Simulation summary

crystal; space group; system; functional; remark; volume per atom [Å^3/atom]; measured
Ta3Ru8Al; R3m; -; SevenNet-0 (machine-learned potential); -; 15.5; -
ordered FeGe0.25Si0.75; R3; -; DFT (PBEsol); -; 11.0; -
Mg2Cu; Fddd; under uniaxial strain of +1% in the [010] direction; DFT (PBEsol); -; 17.7; unstrained Mg2Cu (Fddd): volume = 18.22 Å³/atom (diffraction)
HfSnS4; P3m1; -; r²SCAN+D3(BJ); -; 22.7; -
Zr4HgGeC2; P-6m2; -; PET-MAD-S 1.6 (machine-learned potential); -; 17.3; -
BaAl2SnO6; R32; -; rigid-ion Morse (force field); -; 11.1; -
Fe3Co5Pt8; Amm2; -; PET-OMat-S (machine-learned potential); -; 13.2; -
CuAlCr4S8; F-43m; -1% biaxial strain in the (111) plane; PET-OMat-S (machine-learned potential); -; 17.4; -
Mn2PtNi9; P4/mmm; -; DFT (PBEsol); -; 11.1; -
WSTe; P-6m2; -; DFT-LDA; -; 20.3; -
Hf2Nb3; Fmmm; ε_biax = +1.5% in the (100) plane; PET-OMat-S (machine-learned potential); -; 19.9; -
AlB3As4; Imm2; -; PBE+D3(BJ); -; 19.0; -
TiHfCN; P4/mmm; ε_biax = +0.5% in the (001) plane; optB88-vdW; -; 11.0; -
Ti2ZrNbGe2Si6; C222; ε_biax = -1.6% in the (010) plane; PET-OMat-S (machine-learned potential); -; 15.1; -
AlB2N3; Amm2; at 4 GPa; PBE+D3(BJ); -; 9.9; -
Mg3Sb2; Pn-3m; -; r2SCAN meta-GGA; -; 29.0; Mg3Sb2 (P-3m1): volume = 26.18 Å³/atom (diffraction)
Pb2ZrTiO6; Fm-3m; -; MACE-MPA-0 (machine-learned potential); -; 13.6; -
Co3Pt2; C2/m; -; MACE-MPA-0 (machine-learned potential); -; 13.1; -
Cd4S3Te; Amm2; +2% biaxial strain in the (010) plane; PET-OMat-S (machine-learned potential); -; 29.2; -
In2AlGaPAs3; R3m; -; DFT (PBE); -; 25.8; -
anatase TiO2; -; under uniaxial strain of -1.2% in the [001] direction; PET-MAD-S 1.6 (machine-learned potential); -; 11.3; unstrained TiO2 (I41/amd): volume = 11.17 Å³/atom (diffraction)
ordered Cd0.5Hg0.5Te; P-4m2; -; Stillinger-Weber (force field); -; 33.8; -
Li2Ag4O3; P-3m1; at 2 GPa; SevenNet-0 (machine-learned potential); -; 13.4; -
Mg3MnZn2O6; P3m1; P3m1-ordered, unlike-pair fraction 25%; rigid-ion Morse (force field); not the ground state; 12.2; -
MgGa2P2; R-3m; -; DFT (PBE); -; 19.8; -
InGaB2N4; P-42m; -; r2SCAN meta-GGA; -; 9.3; -
Ga6PN5; P31m; ε_biax = +1% in the (0001) plane; MACE-MPA-0 (machine-learned potential); -; 13.2; -
ScInGaN3; P3m1; ε_biax = -0.8% in the (10-10) plane; SCAN; -; 11.0; -
CdCO; I2_12_12_1; ε_biax = +1% in the (001) plane; DFT (PBEsol); -; 17.5; -
ordered W0.25Mo0.75; R-3m; under uniaxial strain of +1.2% in the [1-100] direction; EAM (force field); -; 15.8; -
TaNbVN3; P3m1; -; DFT-LDA; -; 9.8; -
SnHfO4; P-42_1m; -; r2SCAN meta-GGA; -; 12.4; -